DFT results

At the HISS+SOC level, the (11-20) face of trigonal ZrMo2SiC4 (space group P3m1) (6.8 Å thin film) shows a VBM depth below vacuum of 4.22 eV.

According to HSE06 hybrid DFT, the (010) face of monoclinic Cr2Ag2SbS6 (space group C2/m) (16.1 Å thin film) has a largest local spin magnetic moment μ_spin of 2.897 Bohr magnetons.

Experimentally, undoped MgTiO3 (R-3) has a band gap of 3.7 eV (298 K). At the GW (G0W0 from r2SCAN) level, the point defect Y_Mg in geikielite (MgTiO3) (space group R-3) (on 1 of 8 sublattice sites) shows a calculated largest spacing between adjacent energy levels near the Fermi level of 4.326 eV and a calculated energy of the lowest unoccupied state relative to the highest occupied state of 1.163 eV.

At the HSE06 hybrid DFT level, LiSr4Nb3O12 (space group Im-3m) shows a V/N of 12.9 Å^3/atom.

At the r2SCAN meta-GGA level, the neutral point defect Si_i in orthorhombic BaSi6 (space group Cmcm) (cell size N_atoms = 28) shows a displacement d_max of the most displaced host atom of 1.017 angstrom.

According to r2SCAN meta-GGA, the neutral point defect Fe_Pt in tetragonal FePt2Ni (space group P4/mmm) (relative to the pure elements, supercell of 32 atoms) has a formation energy E_f of 0.30 eV.

According to optB88-vdW, the point defect Ba_Ca in rhombohedral Ca2Rh3Pt (space group R-3m) (on 1 of 8 sublattice sites) has a density of states within about 0.4 eV of the Fermi energy of 0.864 states/eV per atom.

Experimentally, NbPt2 (Immm) has a volume of 15.60 Å³/atom (diffraction). At the r2SCAN meta-GGA level, orthorhombic NbPt2 (space group Immm) shows a V/N of 15.8 Å^3/atom.